Computed values

| Formula | Space group | System | Theory | Remark | Result | measured |
|---|---|---|---|---|---|---|
| zircon-type terbium orthovanadate | - | - | BLYP | - | volume per atom 14.2 Å3/atom | volume 13.58 Å³/atom (diffraction) |
| CeIr2 | Fd-3m | - | revPBE | - | spin magnetic moment of Ce 0.00 μB | - |
| B19 TiPt | Pmma | - | B3LYP | - | spin magnetic moment of Ti 0.44 μB | - |
| rocksalt caesium hydride | - | - | PBE0 | - | isotropic modulus of rigidity 7.08 GPa; aggregate Young's modulus 17.1 GPa; ν_iso 0.204; second-order elastic constant C11 22.6 GPa; second-order elastic constant C12 3.1 GPa; second-order elastic constant C13 3.1 GPa | - |
| α-Ti | P63/mmc | - | PBE+D3 | - | volume per atom 16.5 Å3/atom | volume 17.64 Å³/atom (diffraction) |
| fluorite calcium difluoride | - | - | r2SCAN+rVV10 | - | long-wavelength transverse optical (TO) phonon frequency 272 1/cm | zone-centre TO phonon 258 cm⁻¹ (fluorite, far-IR reflectance) |
| alpha′-NaV2O5 | - | - | r²SCAN | - | lattice parameter a 3.587 angstrom; unit-cell parameter b 11.250 angstrom; unit-cell edge length c 4.810 angstrom | a = 3.611 Å (X-ray diffraction, on the paper's own axes) |
| tantalum nickel sulfide (Ta2NiS5) | Cmcm | - | RPBE | it relaxed far from the starting structure | lattice parameter a 3.463 angstrom; unit-cell parameter b 15.795 angstrom; unit-cell edge length c 15.328 angstrom | a = 3.415, b = 12.146, c = 15.097 Å (orthorhombic, earlier experimental structure determination, on the paper's own axes) |
| perovskite potassium metatantalate | - | on the r2SCAN structure | r2SCAN with spin-orbit coupling, by independent particles and with the shift to HSE06's gap, at long wavelengths | - | refraction index 2.11; optical anisotropy Δn 0.000 | refractive index 2.2256 (single crystal, at 633 nm, refractive index at 1539 nm) |
| orthorhombic potassium tetrathioantimonate | - | - | LAK | - | formation energy per atom -1.11 eV/atom | - |
| MgIn2S4 | Imma | - | BEEF-vdW | in the model cell's axes, which needn't be the real crystal's | second-order elastic constant C11 111 GPa; second-order elastic constant C12 29.5 GPa; second-order elastic constant C13 54.3 GPa; second-order elastic constant C33 82.5 GPa; second-order elastic constant C44 37.4 GPa; second-order elastic constant C66 13.9 GPa | - |
| CuMnO2 | C2/m | - | BLYP | in its own antiferromagnetic order | magnetization M 0.00 μ_B/atom | - |
| CsCl-type GdRh | - | - | BLYP | - | lattice parameter a 3.520 angstrom | a = 3.44 Å (CsCl type) |
| bismuth silicon oxide (Bi12SiO20) | I23 | - | r2SCAN+D4 | - | second-order elastic constant C33 138 GPa; second-order elastic constant C44 25.7 GPa; second-order elastic constant C66 25.7 GPa | C44 25 GPa (295 K, piezoelectric resonance) |
| Tl2Hg3S4 | C2/c | - | SCAN | - | volume per atom 26.7 Å3/atom | volume 25.07 Å³/atom (293 K, diffraction) |
| sulvanite Cu3VS4 | P-43m | - | vdW-DF3-opt2 | - | lattice parameter a 5.355 angstrom | a = 5.37 Å (cubic, P-43m cell) |
| cubic SrTiO3 | Pm-3m | - | r2SCAN+rVV10 | - | lattice parameter a 3.897 angstrom | a = 3.906 Å |
| CeAl2 | Fd-3m | - | rVV10 | - | isotropic modulus of rigidity 48.9 GPa; aggregate Young's modulus 119 GPa; ν_iso 0.217; second-order elastic constant C11 144 GPa; second-order elastic constant C12 33.5 GPa; second-order elastic constant C13 33.5 GPa | Poisson's ratio 0.168 |
| LiBa4Ga5Se12 | P-421c | - | PBE0 | - | volume per atom 28.1 Å3/atom | volume 27.35 Å³/atom (93 K, diffraction) |
| zircon-type lutetium(III) phosphate | - | - | r²SCAN | - | formation energy per atom -3.26 eV/atom | formation enthalpy -1956 kJ/mol (powder, 298.15 K, oxide-melt solution calorimetry) |
| RbCuZrSe3 | Cmcm | - | GGA-PBEsol | - | formation energy per atom -1.14 eV/atom | - |
| SrGe2 | P-3m1 | - | rev-vdW-DF2 | - | theoretical E_gap 0.00 eV | - |
| marcasite-type ruthenium diantimonide | - | - | HSE06+D3 | - | ΘD 400 K | Debye temperature 359 K (single crystal, calorimetric, specific heat) |
| manganese tungsten oxide (MnWO4) | P2/c | - | BLYP, Reuss's bound, as under hydrostatic pressure | - | bulk modulus K 105 GPa | bulk modulus 131 GPa (single crystal, high-pressure single-crystal diffraction of Macavei and Schulz) |